First-principles data

Compound & Space group & System & Theory & Remark & Result & experimental value \\
\hline
iron aluminum silicide Fe$_{3}$AlSi & Pm$\bar{3}$m, no. 221 & - & PET-OMat-S (machine-learned potential) & without LO-TO splitting & highest optical phonon frequency at Γ 623 cm^-1 & - \\
PbHfO$_{2}$S & P4/mmm, no. 123 & at 5 gigapascals & DFT (PBE) & - & (V − V$_{0}$)/V$_{0}$ -4.041 % & - \\
copper molybdenum nitride CuMoN$_{2}$ & P6$_{3}$/mmc, no. 194 & - & DFT (PBEsol) & - & calculated electronic band gap 0.0 eV & - \\
molybdenum tin sulfide MoSn$_{3}$S$_{8}$ & Pm, no. 6 & - & DFT (r2SCAN) & - & density of states within about 0.4 eV of the Fermi energy 0.225 states/eV per atom & - \\
gallium aluminum phosphide GaAlP$_{2}$ & P3m1, no. 156 & - & DFT (r2SCAN) & - & electron band mass 0.36 m_0 & - \\
SiC & P3m1, no. 156 & - & GW (G0W0@PBEsol) & - & calculated minimum direct band gap 3.808 eV & SiC (cubic, F-43m): smallest direct gap 6.0 eV (300 K) \\
MgPbSSe & R3m, no. 160 & - & rSCAN & - & calculated minimum direct band gap 1.593 eV & - \\
GeSi$_{2}$O$_{6}$ & C222, no. 21 & - & DFT (PBEsol) & - & calculated electronic band gap 4.6 eV & - \\
2H-PbI$_{2}$ & - & -3.6% (0001) biaxial strain, out-of-plane dimension fixed & PBE+D3(BJ) & - & electron band mass 0.29 m_0 & - \\
NbW2PdSi5 & Cm & on the lattice of NbW2GeSi5 & DFT (r2SCAN) & - & calculated electronic band gap 0.0 eV & - \\
InGa4Al3N8 & Cm & +1% uniaxial strain along [001] & DFT (r2SCAN) & - & hole effective mass (harmonic mean over directions) 0.705 m_0 & - \\
BaSrMg4Bi4 & P-3m1 & +2.4% uniaxial strain along [1-100] & MACE-MPA-0+D3(BJ) (machine-learned potential) & - & volume 32 Å^3/atom & - \\
ZrSn$_{2}$S$_{3}$Se$_{3}$ & P3m1, no. 156 & - & rev-vdW-DF2 & - & formation enthalpy -0.8 eV atom⁻¹ & - \\
hexagonal SbVAs2Cl2 & P-6m2 & - & PBE+D3(BJ) & - & volume 23 Å^3/atom & - \\
lanthanum chromium germanide LaCrGe$_{3}$ & P6$_{3}$/mmc, no. 194 & under uniaxial strain of -1.5% in the [11$\bar{2}$0] direction & DFT (r2SCAN) & - & net spin moment 0.4 μB/atom & unstrained LaCrGe3 (hexagonal, P63/mmc): saturation moment per atom 0.25 μB \\
intermetallic AuSn$_{3}$ & Pm$\bar{3}$m, no. 221 & - & DFT (PBE) & - & ρ 9.167 g/cm3; mean nearest-neighbour (NN) spacing 3.284 Å; unit-cell parameter a 4.644 Å; average of the 12 shortest interatomic distances from the Sn site 3.284 Å & - \\
Si & Ia$\bar{3}$, no. 206 & - & EDIP (force field) & - & volume 19 Å^3/atom & volume 18.26 Å³/atom (diffraction) \\
GeSnSe$_{4}$ & - & ultrathin sheet, keeping the HfSnSe$_{4}$ lattice & DFT (PBEsol) & - & mean nearest-neighbour (NN) spacing 2.619 Å; separation of the outermost nuclei along the surface normal 3.079 Å; average of the 6 shortest interatomic distances from the Ge site 2.602 Å & - \\
Sr2LaRuO6 & No. 148 & +1.5% biaxial strain in the (11-20) plane & vdW-DF & - & net spin moment 0.3 μB/atom & - \\
cadmium gallium oxide CdGa$_{2}$O$_{4}$ & R3m, no. 160 & under +3% shear between [1$\bar{1}$00] and [0001] & DFT (PBE) & - & calculated electronic band gap 1.5 eV & unstrained CdGa2O4 (Fd-3m): band gap 3.5 eV (powder, diffuse reflectance) \\
SnGeSeTe & R3m, no. 160 & - & DFT (PBE) & - & unit-cell parameter a 4.247 Å; c-axis length 21.80 Å; ρ 5.820 g/cm3; mean nearest-neighbour (NN) spacing 2.867 Å; shortest Sn nearest-neighbour distance 2.864 Å; longest Sn bond length in the first coordination shell 2.864 Å & - \\
scandium aluminum nitride ScAl$_{3}$N$_{4}$ & P3m1, no. 156 & at 4 gigapascals & PET-OMAD-S (machine-learned potential) & - & volume 11 Å^3/atom & - \\
potassium lithium niobium oxide KLiNb$_{2}$O$_{6}$ & R3m, no. 160 & - & DFT (PBEsol) & - & electron band mass 1.84 m_0 & - \\
Sb$_{2}$OSe$_{2}$ & P4/nmm, no. 129 & under uniaxial strain of -1% in the [100] direction & SevenNet-0+D3(BJ) (machine-learned potential) & - & volume 22 Å^3/atom & - \\
zirconium iron telluride Zr$_{6}$FeTe$_{2}$ & P$\bar{6}$2m, no. 189 & ε$_{biax}$ = +1.5% in the (0001) plane & DFT (PBE) & - & calculated electronic band gap 0.0 eV & - \\
HfTaTi2O8 & Cmmm & - & HSE03 & - & maximum site-projected spin moment 0.451 Bohr magnetons & - \\
platinum telluride PtTe$_{2}$ & - & ultrathin sheet & DFT (PBEsol) & - & E$_{vac}$ − E$_{CBM}$ 4.1 eV & - \\
PbTiCSn & P3m1 & - & rev-vdW-DF2 & - & ρ 7.489 g/cm3; mean nearest-neighbour (NN) spacing 2.362 Å; unit-cell parameter a 3.428 Å; c-axis length 25.22 Å; mean radius of the first coordination shell around the titanium site 2.016 Å & - \\
SnC & P3m1 & - & DFT (PBE) & - & calculated electronic band gap 0.0 eV & - \\
half-Heusler MgAuSn & F-43m & - & PW91 & - & density of states within about 0.2 eV of the Fermi energy 0.343 states/eV per atom; avg. Fermi velocity v$_{F}$ 9.951 10⁵ m/s & - \\
Hf$_{2}$ZrSe$_{3}$Te$_{3}$ & Cm, no. 8 & uniaxial ε_[010] = +2%, ε$_{⊥}$ = 0 & PBE+D3(BJ) & - & mean nearest-neighbour (NN) spacing 2.738 Å; shortest Hf nearest-neighbour distance 2.662 Å; longest Hf bond length in the first coordination shell 2.897 Å & - \\
cubic perovskite PbTiO$_{3}$ & - & starting symmetry: Pmmm & PBEsol0 & doubtful: it includes the strain energy of another functional's geometry & E − E(Pm$\bar{3}$m) 0.04 meV atom⁻¹ & - \\